{"formula": "C6H6S6", "sg": "P2_1/c, #14", "xc": "r2SCAN+rVV10", "mean atomic volume [A^3/atom]": 13.2, "experiment": "volume 13.81 Å³/atom (293 K, diffraction)"}
{"formula": "CsRbF3", "sg": "Cm, #8", "xc": "r2SCAN", "mean atomic volume [A^3/atom]": 22.3}
{"formula": "Ba2Ga5Ge3", "sg": "P-4m2, #115", "xc": "r2SCAN", "mean atomic volume [A^3/atom]": 22.9}
{"formula": "Y2TeO6", "sg": "P321, #150", "xc": "r2SCAN", "mean atomic volume [A^3/atom]": 13.7, "experiment": "Y2TeO6 (P212121): volume 13.08 Å³/atom (293 K, diffraction)"}
{"formula": "Ba3Mg7Sn4", "sg": "C2/m, #12", "xc": "r2SCAN", "mean atomic volume [A^3/atom]": 29.3}
{"formula": "Li2NiGe3O8", "sg": "P4332", "xc": "r2SCAN+U", "mean atomic volume [A^3/atom]": 9.8, "experiment": "volume 9.78 Å³/atom (diffraction)"}
{"formula": "Na2CeNpSe4", "sg": "P2/m, #10", "xc": "r2SCAN+rVV10", "mean atomic volume [A^3/atom]": 27.0}
{"formula": "KCu2ICl2", "sg": "P2_1/m, #11", "xc": "r2SCAN+rVV10", "mean atomic volume [A^3/atom]": 24.4}